Crystal, Symmetry, measured, Theory, V/N [A^3/atom]
lacunar spinel GaMo₄S₈, F-43m, volume = 17.77 Å³/atom (diffraction), PBE, 18.2
rock-salt CaS, Fm-3m, volume = 23.03 Å³/atom (diffraction), optB88-vdW, 22.8
spinel nickel(II) chromite, Fd-3m, "volume = 10.24 Å³/atom (302 K, diffraction)", rVV10, 10.4
osmium digermanide (OsGe₂), C2/m, -, r²SCAN, 15.7
lanthanum oxytelluride (La₂O₂Te), I4/mmm, volume = 22.26 Å³/atom (diffraction), rev-vdW-DF2, 22.1
Hf₃Si₂, P4/mbm, -, revPBE+D3, 17.4
PtCu₃, Pm-3m, -, "PET-MAD (a learned potential that was trained on r2SCAN), at its own relaxed structure and not DFT's", 12.5
defect chalcopyrite HgIn₂Te₄, I-4, volume = 33.81 Å³/atom (diffraction), rVV10, 36.8
Ga2Sn2S5, Pna21, volume = 23.33 Å³/atom (diffraction), vdW-DF-cx, 22.9
farringtonite (magnesium orthophosphate), -, "volume = 12.24 Å³/atom (296 K, diffraction)", optB86b-vdW, 12.3
δ-Er2S3, P21/m, volume = 22.95 Å³/atom (diffraction), r²SCAN, 23.1
monoclinic zinc tungsten oxide, -, "volume = 11.07 Å³/atom (293 K, diffraction)", "PET-OMATPES (a learned potential that was trained on r2SCAN), at its own relaxed structure and not DFT's", 11.0